Compound & Symmetry & System & Functional & Remark & Result & observed \\
\hline
monoclinic CaLuAl₄Ge₄ (calcium lutetium aluminum germanide) & P2/m & - & PBE & - & average of the 12 shortest interatomic distances from the Ca site 3.237 Å & - \\
hexagonal Ba₂H₃NO₆ & P-62m & - & PBEsol & - & computed minimum direct energy gap 2.558 eV & - \\
rhombohedral CdCl₂ (cadmium chloride) & R-3m & biaxially strained by +3% in the (0001) plane & PET-OMat-S+D3(BJ) (machine-learned potential) & - & volume per atom 25.9 Å³ per atom & unstrained CdCl2 (R-3m): volume 24.94 Å³/atom (diffraction) \\
CaC2-type BaO₂ & - & +1.8% shear deformation between [001] and [100] & PBE & - & static k value 18.6 & unstrained BaO2 (C11, I4/mmm): static permittivity 10.7 (at 2 MHz) \\
TaVO5 & C2/m & - & PBE & - & volume per atom 13.2 Å³ per atom & TaVO5 (Pnma): volume 16.19 Å³/atom (diffraction) \\
tetragonal La₂AlGaO₆ (lanthanum aluminum gallium oxide) & P4/mmm & - & PBEsol & - & lattice parameter a 3.821 Å; unit cell dimension c 7.644 Å; mass per unit volume 6.999 g/cc; average nearest-neighbor distance ⟨dNN⟩ 2.050 Å & - \\
tetragonal ZrO₂ (zirconium oxide) & P4₂/nmc & (110) plane strained biaxially by +2%, remaining dimensions unchanged & PBEsol & without LO-TO splitting & top zone-centre optical mode 615 cm-1 & unstrained ZrO2 (tetragonal, P42/nmc): highest zone-centre phonon 648 cm⁻¹ (powder, Raman spectroscopy) \\
cubic Mg₃CuO₄ (magnesium copper oxide) & Pm-3m & - & SCAN & - & computed energy gap 0.00 eV & - \\
Ga3AlN4 & P3m1 & +1.2% biaxial strain in the (10-10) plane & GFN1-xTB (tight binding) & - & energy relative to the unstrained structure 2.230 meV per atom; mean in-plane stress σ∥ (positive = tensile) 2.293 GPa & - \\
Gd2Mo2O7 & Fd-3m & - & WC & - & density of states within about 0.4 eV of the Fermi energy 0.505 states/eV per atom; degree of spin polarisation around EF 13.21 %; maximum atom-resolved spin moment 6.917 Bohr magnetons & ordered moment 5.7 μB (for Gd, 1.7 K, neutron powder diffraction) \\
cubic Co-Ti compound CoTi & Pm-3m & - & EAM (force field) & without LO-TO splitting & top zone-centre optical mode 269 cm-1 & - \\
orthorhombic LiBSTe & Pmm2 & - & PBE+D3(BJ) & - & density of states within about 0.2 eV of the Fermi energy 0.164 states/eV per atom; mean magnitude of the group velocity on the Fermi surface 9.908 10⁵ m/s & - \\
emplectite CuBiS₂ & - & biaxially strained by +1.2% in the (001) plane & RPBE & - & CBM effective mass 0.40 m_e & - \\
Mn2GaAl & Pmmm & - & PBE & - & net magnetic moment μ 1.21 Bohr magnetons per atom & - \\
SrZn2 & P6/mmm & at 3 GPa & RPBE & doubtful & density of states within about 0.2 eV of the Fermi energy 0.733 states/eV per atom & - \\
NbMoAl10 & R-3 & -3% uniaxial strain along [0001] & PBEsol & - & lattice parameter a 5.003 Å; unit cell dimension c 25.53 Å; mass per unit volume 4.128 g/cc; average nearest-neighbor distance ⟨dNN⟩ 2.671 Å; shortest bond length from Al to its first coordination sphere 2.662 Å; longest Al–neighbour distance in the first coordination sphere 3.002 Å & - \\